Simulation summary

Crystal & Symmetry & System & experiment & Functional & Remark & Result \\
\hline
YSc2InN4 & I4/mmm & - & - & PET-MAD-S 1.6 (machine-learned potential) & without LO-TO splitting & highest-frequency Γ mode without LO–TO splitting 530 cm^-1 \\
Ba$_{6}$GeN$_{2}$Te & P$\bar{6}$m2 & under biaxial strain of +1% in the (0001) plane & - & PET-MAD-S 1.6 (machine-learned potential) & - & strain energy E$_{s}$ 1.362 meV per atom; mean biaxial stress (tension positive) 0.660 GPa \\
B2 PdCu & Pm-3m & - & - & DFT-PBEsol & - & mean magnitude of the group velocity on the Fermi surface 3.064 10⁵ m/s; G$_{H}$ 52.27 GPa; Young's modulus E in the Hill approximation 143.2 GPa; elastic modulus C$_{11}$ 206.1 GPa; elastic modulus C$_{12}$ 171.4 GPa; elastic modulus C$_{44}$ 104.7 GPa \\
NbTaC$_{2}$ & R$\bar{3}$m & under biaxial strain of +1.2% in the (0001) plane & - & PBEsol+SOC & - & computed energy band gap 0.00 eV \\
Nb$_{2}$Ta$_{3}$C$_{5}$ & C2/m & +2% [010] uniaxial strain & - & DFT (LDA) & - & electronic DOS in a window of about ±0.2 eV centered on the Fermi energy 0.327 states/eV per atom; strain energy E$_{s}$ 6.963 meV per atom; uniaxial normal stress (compression negative) 9.991 GPa \\
Pd$_{2}$PtTiSi$_{4}$ & Pm & [010], [001] shear strain component = +4.5% & - & DFT-PBEsol & - & electronic DOS in a window of about ±0.2 eV centered on the Fermi energy 0.498 states/eV per atom; strain energy E$_{s}$ 6.810 meV per atom; shear stress 3.269 GPa \\
HfSSe & P3m1 & - & - & r2SCAN+rVV10 & - & atomic volume 23.7 Å³/atom \\
Sr$_{2}$IrO$_{4}$ (distrontium iridium tetroxide) & I4/mmm & external pressure of 1.5 GPa & Sr2IrO4 (I41/acd) at ambient pressure: volume 13.89 Å³/atom (diffraction) & DFT-PBE & - & atomic volume 14.1 Å³/atom \\
CuSr$_{2}$O$_{2}$I$_{2}$ & - & sheet, ε$_{biax}$ = +1% in plane & - & PW91 & - & computed energy band gap 0.00 eV \\
Ti$_{2}$HfSiO$_{8}$ & Pmmm & external pressure of 5 GPa & - & LAK & - & orientationally averaged effective hole mass (harmonic average) 2.269 m₀ \\
AlGa$_{2}$BN$_{4}$ & Pmm2 & - & - & r2SCAN+D3(BJ) & - & atomic volume 12.0 Å³/atom \\
WSi3O8 & C2 & +2% uniaxial strain along [001] & - & HSE06@PBE & - & computed energy band gap 2.65 eV \\
HgSTe$_{4}$ & Pmmn & - & - & DFT-r2SCAN & - & atomic volume 33.0 Å³/atom \\
GeSi5 & P3m1 & - & - & WC & - & computed minimum direct energy gap 1.285 eV \\
BAs (boron monoarsenide) & P6$_{3}$/mmc & - & BAs (F-43m): band gap 1.8 eV (approximate value) & LDA (VWN) & - & computed energy band gap 0.00 eV \\
Ti$_{3}$YN$_{4}$ & Pm$\bar{3}$m & - & - & DFT-PBE & - & bulk modulus K 230 GPa \\
YLaSe$_{3}$ & P3m1 & - & - & DFT (LDA) & - & orientationally averaged effective hole mass (harmonic average) 0.295 m₀ \\
CdF$_{2}$ (cadmium difluoride) & - & sheet, uniaxially strained by +3.2% along a shortest lattice vector, transverse dimensions unchanged & - & DFT-r2SCAN & doubtful & orientationally averaged effective hole mass (harmonic average) 2.200 m₀ \\
W2SSe3 & P-3m1 & P-3m1 order with 20% unlike pairs & - & rev-vdW-DF2 & - & atomic volume 19.9 Å³/atom \\
WRu3 & Pmmm & - & - & DFT-PBEsol & - & bulk modulus K 337 GPa \\
Fe2TiO5 & Cmc21 & +3% uniaxial strain along [100] & - & LAK & - & largest local magnetic moment (spin contribution) 4.140 μB \\
hexagonal zinc monoselenide & - & under biaxial strain of +3% in the (0001) plane & - & PET-OMAD-S+D3(BJ) (machine-learned potential) & - & strain energy E$_{s}$ 15.89 meV per atom; mean biaxial stress (tension positive) 3.721 GPa \\
CuNi$_{2}$Mo & Fm$\bar{3}$m & - & - & PET-OMat-S (machine-learned potential) & - & atomic volume 12.3 Å³/atom \\
PbSb2O6-type calcium metaantimonate & P$\bar{3}$1m & - & - & LAK & - & computed minimum direct energy gap 4.057 eV \\